Calculated properties

Pd5In (P-62m), on the lattice of Ag5In
functional: AM05
theoretical E<sub>g</sub>: 0.00 eV

HfZrLiZn (P4mm)
functional: PET-OMat-S (machine-learned potential)
ΔE<sub>f</sub>: 0.05 eV atom⁻¹

ZrNi<sub>2</sub>Si<sub>2</sub> (I4/mmm)
functional: HISS
remark: without LO-TO splitting
highest optical phonon frequency at Γ: 491 cm-1

BaFeRhP<sub>2</sub> (I-4m2), -0.5% axial strain in the [001] direction
functional: PET-OMat-S (machine-learned potential)
lowest optical-branch frequency at the BZ center (negative for an imaginary mode): 82.94 cm-1

Sr2H3F (Pn-3m)
functional: DSH
theoretical E<sub>g</sub>: 4.28 eV

vanadium metal (V) (Pm-3n)
functional: r2SCAN-L
theoretical E<sub>g</sub>: 0.00 eV
experimental value: V (Im-3m): band gap = 0 eV (a metal, no gap)

Li<sub>3</sub>Tl (Fm-3m), under an applied pressure of 4.5 GPa
functional: rVV10
atomic volume: 16.2 Å3/atom
experimental value: Li3Tl (Fm-3m) at ambient pressure: volume = 18.55 Å³/atom (diffraction)

Na2TeI6 (P-31m)
functional: rVV10
ΔE<sub>f</sub>: -0.97 eV atom⁻¹